Calculated properties

Q: What does HSE give for Ag2CaSiS4 (Pmn21) (+3% biaxial strain in the (001) plane, other dimensions held)?
A: The threshold energy for strong absorption (10 per micrometer) is 4.109 eV, the power reflection coefficient at 589 nm is 15.66 %, the refractive index n (λ = 589 nm) is 2.310, the extinction coefficient at 589 nm is 0.000, the refractive index n (λ = 193 nm) is 2.272 and the extinction coefficient at 193 nm is 1.270.

Task: estimate the HISS result for tetragonal Ga2HfPd9 (#123) (same cell size and shape as HfPd9Sn2).
Answer: calculated bandgap 0.0 eV

Task: estimate the PET-OMat-S (machine-learned potential) result for rutile O2Ti.
Answer: maximum zone-centre vibrational frequency of the computational cell 771.0 cm⁻¹

Q: What does PET-OMat-S (machine-learned potential) give for monoclinic LaSi2SrZn2 (#15)?
A: The atomic volume is 23 Å³/atom.

Q: What does DFT-LDA give for ScOs2Ge2 (I4/mmm)?
A: The average DOS within approximately ±0.2 eV of the Fermi level is 0.647 states/eV per atom.

Q: What does GGA-PBEsol give for tetragonal Ni4O4STe3 (#107) (ferromagnetic configuration)?
A: The net magnetic moment μ is 0.0 μB per atom.

Measurements on Fe2CoGe (F-43m) find a saturation moment per atom of 1.35 μB (polycrystal, 5 K, SQUID magnetometry at 5 T).
Q: What does rMS-RPBEl give for Fe2CoGe (F-43m)?
A: The net magnetic moment μ is 1.3 μB per atom.

Task: estimate the r2SCAN+rVV10 result for rhombohedral Cl6Na2Os (#148) (remark: doubtful).
Answer: atomic volume 23 Å³/atom

Task: estimate the HSE result for tetragonal BeN2OZn3 (#123).
Answer: elastic stiffness constant C33 285.3 GPa, elastic stiffness constant C44 32.58 GPa, Poisson's ratio (Hill) 0.365, longitudinal sound speed in the polycrystalline material 6.099 km s⁻¹, transverse sound velocity v_t of the polycrystalline aggregate 2.814 km s⁻¹ and elastic Debye temperature θ_D 435.6 K

Task: estimate the r²SCAN result for GeSi5C6 (P-4m2).
Answer: G_Hill 196.1 GPa, Hill-averaged Young's modulus 454.0 GPa, elastic stiffness constant C11 518.5 GPa, elastic stiffness constant C12 14.68 GPa and elastic stiffness constant C13 130.9 GPa

Task: estimate the GGA-PBEsol result for monoclinic InLuN4Sc2 (#10) (remark: doubtful).
Answer: static dielectric constant κ 53

Task: estimate the GGA-PBEsol result for trigonal Cd2Se3Zn (#156).
Answer: elastic stiffness constant C33 96.33 GPa, elastic stiffness constant C44 15.40 GPa, Poisson's ratio (Hill) 0.352, longitudinal sound speed in the polycrystalline material 3.771 km s⁻¹, transverse sound velocity v_t of the polycrystalline aggregate 1.801 km s⁻¹ and elastic Debye temperature θ_D 202.9 K